formula & symmetry & system & theory & remark & computed band gap [eV] & experimental value \\
\hline
Cu$_2$CoSiO$_5$ & P2$_1$ & - & r²SCAN+U & - & 1.3 & - \\
ZnF$_2$ & Pbcn & - & DFT (r2SCAN) & - & 4.4 & ZnF2 (P42/mnm): band gap 7.0 eV \\
Nb3AlC2 & P63/mmc & - & DFT (r2SCAN) & - & 0.0 & - \\
GdMgScO$_4$ & Pnma & - & hybrid DFT (HSE06) & - & 4.7 & - \\
CuGaSeS & I2$_1$2$_1$2$_1$ & - & DD-r²SCANH with spin-orbit coupling & - & 1.8 & CuGaSeS (I-42d): optical gap 1.92 eV (absorption) \\
CoAsS & Pmn2$_1$ & - & hybrid DFT (HSE06) & - & 0.8 & CoAsS (cobaltite, Pca21): band gap 0.75 eV (298 K) \\
zinc-blende CaO & - & - & GW (G0W0@r²SCAN) & - & 5.4 & CaO (Fm-3m): band gap 7.0 eV \\
tetragonal LaNbO$_4$ & - & - & hybrid DFT (HSE06) & - & 5.9 & LaNbO4 (C2/c): optical gap 4.35 eV (from a fit that allows for excitons, at an unstated temperature, by diffuse reflectance, on a powder) \\
Y$_4$GeS$_3$ & Cmmm & - & DFT (r2SCAN) & - & 0.0 & - \\
ordered Ge$_{0.75}$Si$_{0.25}$Te & R3m & - & hybrid DFT (HSE06) & - & 0.4 & - \\
ordered Sn$_{0.5}$Si$_{0.5}$Te & Pm & - & hybrid DFT (HSE06) & - & 0.3 & - \\
LiBC & P6$_3$/mmc & - & hybrid DFT (HSE06) & - & 1.6 & - \\
Au$_2$GeO$_3$ & Cmc2$_1$ & - & hybrid DFT (HSE06) & - & 0.6 & - \\
NdBiO$_3$ & R3c & - & hybrid DFT (HSE06) & 4f levels left out & 4.2 & - \\
Zn$_2$VN$_3$ & Cmc2$_1$ & start: r²SCAN & GW (G0W0@r²SCAN) & - & 2.4 & Zn2VN3 (alloy, P63mc): band gap 2.15 eV (film, optical transmittance edge) \\
ordered Rb$_{0.8}$Na$_{0.2}$NbO$_3$ & Pm & - & HSEsol & - & 3.4 & - \\
SrThBr$_6$ & Pmma & - & hybrid DFT (HSE06) & - & 3.8 & - \\
Ho$_4$Zr$_3$O$_{12}$ & P-1 & - & DFT (r2SCAN) & 4f levels left out & 4.7 & - \\
Th$_3$AsN$_3$ & R-3 & - & DD-RSH-CAM with spin-orbit coupling & - & 1.0 & - \\
TbScTe & P4/nmm & - & r²SCAN+rVV10 & 4f levels left out & 0.0 & - \\
IrAs$_3$O$_9$ & C2/c & - & hybrid DFT (HSE06) & - & 2.1 & - \\
La$_2$MgSnO$_6$ & P2$_1$/c & - & hybrid DFT (HSE06) & - & 5.8 & - \\
CdAl$_4$As$_4$Se & R3m & - & G0W0 with spin-orbit coupling & - & 2.5 & - \\
Zn2SiTe4 & I-4 & - & hybrid DFT (HSE06) & - & 1.6 & - \\